YZn2 (Imma): theory against experiment

### Formation energy
| source | value | notes |
|---|---|---|
| PBE | -0.418 eV/atom | calculated |
| r2SCAN+rVV10 | -0.451 eV/atom | calculated |
| the RPA on formation and cohesion (on PBEsol's orbitals) | -0.44 eV/atom | calculated |
| SevenNet-0 (machine-learned potential) | -0.417 eV/atom | calculated |
| the RPA on formation and cohesion (on r2SCAN's orbitals) | -0.42 eV/atom | calculated |
| PBEsol | -0.421 eV/atom | calculated |
| r2SCAN | -0.453 eV/atom | calculated |
| HSE06 | -0.432 eV/atom | calculated |
| measured | -143.8 kJ/mol, or -0.4968 eV/atom | formation enthalpy, powder, 298 K, zinc vapour pressure by dew point |